Simulation summary

MACE-MPA-0 (machine-learned potential) predicts that Mg2SnGeO6 (R3) (-2% biaxial strain in the (11-20) plane) has an average volume per atom of 10.4 Å³ per atom.

PET-OMAD-S (machine-learned potential) predicts that Sb4SeTe5 (C2/m) (-0.5% uniaxial strain along [100]) has an average volume per atom of 30.5 Å³ per atom.

CHGNet 0.3.0 (machine-learned potential) gives VGe3 (Pm-3n) an average volume per atom of 16.5 Å³ per atom.

PET-OMat-S (machine-learned potential) gives NaBiS2 (I41/amd) (+1% biaxial strain in the (001) plane) an average volume per atom of 24.4 Å³ per atom.

DFT-PBE predicts that Ga$_3$Rb (#119) ((100) in-plane biaxial strain of +2.4%) has an average volume per atom of 27.0 Å³ per atom.

DFT-PBEsol gives AlInSc$_5$N$_7$ (#8) ((001) in-plane biaxial strain of -1.6%) an average volume per atom of 10.8 Å³ per atom.

DFT (LDA) predicts that InGa5Al2Se8 (P3m1) has an average volume per atom of 24.1 Å³ per atom.

CHGNet 0.3.0 (machine-learned potential) gives TaPV$_2$O$_{10}$ (#6) (remark: doubtful: it relaxed to a cell whose proportions differ from the given one's by over 8%) an average volume per atom of 12.9 Å³ per atom.

PET-OMat-S (machine-learned potential) predicts that α-CsSnI3 (Pm-3m) has an average volume per atom of 50.0 Å³ per atom. As measured, CsSnI3 (Pnma) has a volume of 43.59 Å³/atom (300 K, diffraction).

PET-OMat-S (machine-learned potential) gives HfTi3Si3Ge (Pm) an average volume per atom of 15.8 Å³ per atom.

rev-vdW-DF2 predicts that TaMoSTe3 (P3m1) (-1.2% uniaxial strain along [1-100]) has an average volume per atom of 24.0 Å³ per atom.

RPBE predicts that HgSnSe$_2$ (#115) has an average volume per atom of 36.3 Å³ per atom.

DFT (LDA) gives SnZnSb$_2$ (#115) an average volume per atom of 29.9 Å³ per atom.

SevenNet-l3i5 (machine-learned potential) predicts that SrBaAs (#139) has an average volume per atom of 35.8 Å³ per atom.

SevenNet-0 (machine-learned potential) gives MnSiN$_2$ (#33) ((001) in-plane biaxial strain of +1.2%) an average volume per atom of 11.3 Å³ per atom. In the lab, unstrained MnSiN2 (Pna21) shows a volume of 10.83 Å³/atom (diffraction).

DFT-PBEsol predicts that Cu$_3$YBa$_2$O$_8$ (#123) ((100) in-plane biaxial strain of -0.75%) has an average volume per atom of 12.0 Å³ per atom.

r2SCAN+rVV10 gives 3R-TaS2 (R3m) an average volume per atom of 19.6 Å³ per atom. In experiments on TaS2 (Fmm2), the volume is 35.06 Å³/atom (diffraction).

DFT-PBEsol predicts that Pd$_2$Pt$_2$GeSi (#8) has an average volume per atom of 15.7 Å³ per atom.

DFT-PBEsol predicts that CuCdGaO3 (P3m1) (at 8 GPa) has an average volume per atom of 10.5 Å³ per atom.

PET-OMAD-S (machine-learned potential) predicts that Al$_2$AsSb (#8) has an average volume per atom of 25.9 Å³ per atom.

DFT-PBEsol gives WAsSe$_4$ (#88) an average volume per atom of 21.5 Å³ per atom.

PET-OMat-S (machine-learned potential) predicts that MoIrK$_2$O$_6$ (#123) has an average volume per atom of 12.4 Å³ per atom.

DFT-r2SCAN gives lithium nitrate (R$\bar{3}$c, No. 167) an average volume per atom of 9.4 Å³ per atom.

MACE-MPA-0 (machine-learned potential) predicts that NiPdSi$_2$ (#31) (-0.5% uniaxial strain parallel to [001]) has an average volume per atom of 13.5 Å³ per atom.

PBE+D3(BJ) gives Ga$_4$Se$_3$S (#156) ((0001) in-plane biaxial strain of -1%) an average volume per atom of 23.5 Å³ per atom.

DFT-PBE gives Al$_5$P$_2$As$_3$ (#160) ((0001) in-plane biaxial strain of -1%) an average volume per atom of 22.1 Å³ per atom.

DFT-PBE predicts that SnRuSr$_2$O$_6$ (#12) has an average volume per atom of 13.2 Å³ per atom.

PBEsol+D3(BJ) predicts that HgCl (#225) has an average volume per atom of 24.1 Å³ per atom. When HgCl (I4/mmm) is measured, the volume is 27.35 Å³/atom (diffraction).

rev-vdW-DF2 gives Mo$_2$SeTe$_3$ (#156) ((0001) in-plane biaxial strain of +0.75%) an average volume per atom of 24.3 Å³ per atom.

PET-OMat-S (machine-learned potential) gives IrNiAs (P4/nmm) an average volume per atom of 13.6 Å³ per atom.

DFT-PBEsol gives GaIn$_2$As$_2$Sb (#156) an average volume per atom of 28.5 Å³ per atom.

DFT-PBE gives YNi2B2C (I4/mmm) (at 9 GPa) an average volume per atom of 10.4 Å³ per atom.